Calculated properties

formula, space group, case, functional, remark, result, measured
L12 Pd3Sn, -, -, DFT (r2SCAN), -, shear modulus G 62 GPa; Young's modulus 165 GPa, -
orthorhombic LaAuIn, "Pnma, orthorhombic", -, DFT (r2SCAN), -, total magnetic moment per atom 0.0 μB per atom, -
hexagonal trichloroborane, "P6_3/m, hexagonal", -, r2SCAN+rVV10, -, ρ_calc 1.96 g/cm^3; energy relative to competing phases -419 meV per atom; cohesion energy 3.73 eV per atom, "BCl3 (hexagonal, P63): density = 1.8 g/cm³ (calculated from unit cell)"
cubic TiAuGa, "F-43m, cubic", -, hybrid DFT (HSE06), -, calculated energy gap 1.0 eV, -
monoclinic Cr3O4(OH)2, "Cm, monoclinic", -, r2SCAN+U, -, formation energy from the elements -1.9 eV per atom, -
YZrGe, I4/mmm, -, DFT (r2SCAN), -, maximum local magnetic moment 0.19 Bohr magnetons; magnetization 0.12 T; Fermi-level spin polarization magnitude 4 %; energy of the lowest non-ferromagnetic order relative to the ferromagnetic state 11.8 meV per magnetic atom, -
orthorhombic ErOs3Si2, "Imma, orthorhombic", -, DFT (PBE), -, ρ_calc 13.60 g/cm^3; electronic DOS g(EF) 0.96 per eV per atom, -
monoclinic CsCr5Se8, "C2/m, monoclinic", -, DFT (PBE), -, formation energy from the elements -0.7 eV per atom, -
niobium metal, -, (3 2 1) facet, DFT (r2SCAN), -, vacuum work function 4.1 eV, Nb (Im-3m): work function = 3.95 eV (zero-temperature intercept of linear fit in T)
hexagonal RaRhO3, "P6_3/mmc, hexagonal", -, DFT (r2SCAN), -, volume 15 Å^3/atom, -
rhombohedral Ni6Be3Si2, "R-3m, rhombohedral", element: H, DFT (r2SCAN), -, average binding energy of interstitial H -0.53 eV per atom; volume expansion upon H insertion 5.0 %; inserted H per f.u. 1.5, -
tetragonal Hf2FeIr5B2, "P4/mbm, tetragonal", -, DFT (r2SCAN), -, total magnetic moment per atom 0.4 μB per atom, -
rhombohedral CsCrF6, "R-3m, rhombohedral", -, r2SCAN+U, the magnetic order is undecided, maximum local magnetic moment 0.87 Bohr magnetons; magnetization 0.08 T; energy of the lowest non-ferromagnetic order relative to the ferromagnetic state 0.0 meV per magnetic atom, -
orthorhombic GdCu2, "Imma, orthorhombic", -, DFT (PBE), -, formation energy from the elements -0.3 eV per atom, -
orthorhombic CsCdAlTe3, "C222_1, orthorhombic", -, DFT (r2SCAN), -, formation energy from the elements -0.8 eV per atom, -
cubic Sm3SnC, "Pm-3m, cubic", -, DFT (r2SCAN), 4f moments left out, total magnetic moment per atom 0.0 μB per atom, -
ScTiVH7, Cmcm, -, DFT (r2SCAN), -, total magnetic moment per atom 0.0 μB per atom, -
RbCaH3, Pm-3m, -, DFT (PBE), -, ρ_calc 2.28 g/cm^3; cohesion energy 2.28 eV per atom, -
trigonal Ca2ThI6, "P3m1, trigonal", -, hybrid DFT (HSE06), -, calculated direct gap Eg^dir 0.99 eV, -
orthorhombic Li2MnCl4, "Cmmm, orthorhombic", -, r2SCAN+rVV10, -, calculated energy gap 3.5 eV, -
hexagonal BaTaSe3, "P6_3/mmc, hexagonal", -, DFT (PBE), -, total magnetic moment per atom 0.0 μB per atom, -
bixbyite manganese sesquioxide, "Ia-3, cubic", "u: 8.7, double counting: following, kelvin: 600", "PBEsol+DMFT at 600 K with U = 8.7 eV, paramagnetic", -, paramagnetic DMFT band gap 1.1 eV; maximum persistent local magnetic moment along one axis in the paramagnetic state (DMFT) 3.9 Bohr magnetons; largest equal-time local moment along one axis in DMFT 4.01 Bohr magnetons, "Mn2O3 (Ia-3): band gap = 1.4 eV (film, optical absorptance)"
orthorhombic CsMn2F6, "Imma, orthorhombic", element: Mn, r2SCAN+U (U by linear response), -, r2SCAN bandgap with only the r2SCAN-derived Hubbard U 1.06 eV, -
SrCa2MoO6, P-1, -, r2SCANh, -, total magnetic moment per atom 0.0 μB per atom, -